Simulation summary

Task: estimate the PBE result for the (100) surface of beta-Ga2O3 [C2/m] (6.0 Å film).
Answer: electron affinity 4.78 eV
Measurements on it find an electron affinity of 4 eV (single crystal, (100) face, photoemission spectroscopy).

Task: estimate the HSE06 result for Se incorporated on the I sublattice (SeI) (site 1 of 2) in 4H-CdI2 (1 out of 16) (remark: doubtful).
Answer: net spin moment of the cell 1 μB

Task: estimate the LDA result for As substituting for Te (site 3 of 4) in W3MoSe4Te4 [Pm] (1 in 8) (remark: doubtful: it includes the strain energy of another functional's geometry).
Answer: substitution energy 0.42 eV

Q: What does r²SCAN+D3(BJ)-ATM give for the tetragonal ordered Ti0.5Zr0.5C(110) surface [P4/mmm, #123] (thickness t = 15.9 Å)?
A: The work function is 4.11 eV.

Q: What does vdW-DF-C09 give for the B4 MgO(11-20) surface (thickness t = 6.6 Å)?
A: The ionization energy is 5.48 eV.
Experimentally, MgO (Fm-3m) has an ionisation energy of 9.1 eV (UPS).

Task: estimate the PBEsol result for Y incorporated on the Zr sublattice (YZr) (4-fold site) in tetragonal HfZr2TiO8 [I-4, #82] (1 out of 8) (remark: doubtful).
Answer: net spin moment of the cell 0.160 μB and largest spin moment on one atom 0.007 μB

Q: What does LDA give for the orthorhombic ordered Ta0.5Nb0.5B(010) surface [Amm2, #38] (thickness t = 9.8 Å)?
A: The work function is 4.34 eV.

Task: estimate the MACE-MPA-0 (machine-learned potential) result for a neutral vacant Mg site (VMg) (site 2 of 2) in rhombohedral ordered Mg0.5Zn0.5O [R3m, #160] (vs. pure elements, 32 atoms/cell).
Answer: defect formation energy 6.91 eV

Task: estimate the HSE06 result for a two-dimensional crystal of Ge3Sb6Se2STe9 (remark: doubtful: it includes the strain energy of another functional's geometry).
Answer: energy of mixing from GeSb2SeTe3 and GeSb2STe3 as such sheets 2.002 meV/atom

Task: estimate the SevenNet-l3i5 (machine-learned potential) result for Li3AgH4F8 [R-3m].
Answer: shear modulus (Hill average) 11.94 GPa, Young's modulus (Hill average) 32.69 GPa, elastic constant C11 54.00 GPa, elastic constant C12 25.45 GPa, elastic constant C13 30.92 GPa and elastic constant C33 115.4 GPa

Task: estimate the HSE06@PBE result for the (100) surface of Ga5P2As3 [Imm2] (3.9 Å film).
Answer: computed band gap 2.33 eV
Experiment gives bulk GaAs0.6P0.4 (alloy, F-43m) a band gap of 1.91 eV (300 K).

Task: estimate the r²SCAN+rVV10 result for L21 VCo2Al (remark: doubtful: the average over energy may be far from the value at the Fermi level itself, and can even change the other way).
Answer: spin polarisation near the Fermi level 88.67 %